{"formula": "tetragonal SnCSi6", "sg": "P-42m", "xc": "HSE06", "average volume per atom [Å³ per atom]": 18.5}
{"formula": "cubic LaYIrPd", "sg": "F-43m", "xc": "PBEsol", "elastic stiffness c44 [GPa]": 27.28, "direction-averaged ω_p [eV]": 5.012, "ρ_0λ averaged over transport directions [10⁻¹⁶ Ω m²]": 11.89, "polycrystalline Poisson's ratio ν (Hill average)": 0.375, "isotropic aggregate V_P [km s⁻¹]": 3.779, "aggregate shear-wave velocity V_S [km s⁻¹]": 1.690}
{"formula": "LaCuZn2", "sg": "R3m", "xc": "PBEsol", "average volume per atom [Å³ per atom]": 19.5}
{"formula": "tetradymite-type Bi2Se2Te", "case": "under an applied pressure of 1.5 GPa", "xc": "r2SCANh", "computed bandgap [eV]": 1.26, "experiment": "Bi2Se2Te (alloy, R-3m) at ambient pressure: band gap 0.25 eV (ARPES at 10-80 K)"}
{"formula": "orthorhombic Si3GeO8", "sg": "Pmmm", "xc": "vdW-DF-cx", "computed direct band gap [eV]": 3.517}
{"formula": "tetragonal SnGeO4", "sg": "I-4m2", "xc": "WC", "computed direct band gap [eV]": 1.922}
{"formula": "trigonal TaVCSi", "sg": "P-3m1", "xc": "PBEsol", "compression modulus [GPa]": 224}
{"formula": "tetragonal CsRbH2I4", "sg": "I422", "xc": "PET-MAD-S 1.6 (machine-learned potential)", "average volume per atom [Å³ per atom]": 40.1}
{"formula": "Li2MgZn", "sg": "Fm-3m", "xc": "HSE06", "lowest optical-branch frequency at the BZ center (negative for an imaginary mode) [cm-1]": 134.1}
{"formula": "tetragonal SrInN", "sg": "P4/nmm", "xc": "SG4", "DOS near E_F (about ±0.4 eV) [states/eV per atom]": 0.167}
{"formula": "monoclinic Sc2NbVO7", "sg": "Cm", "xc": "HSE06", "compression modulus [GPa]": 136}
{"formula": "hexagonal LiAuC2", "sg": "P-6m2", "xc": "PET-MAD-S 1.6 (machine-learned potential)", "ΔE_f [eV atom⁻¹]": 0.15}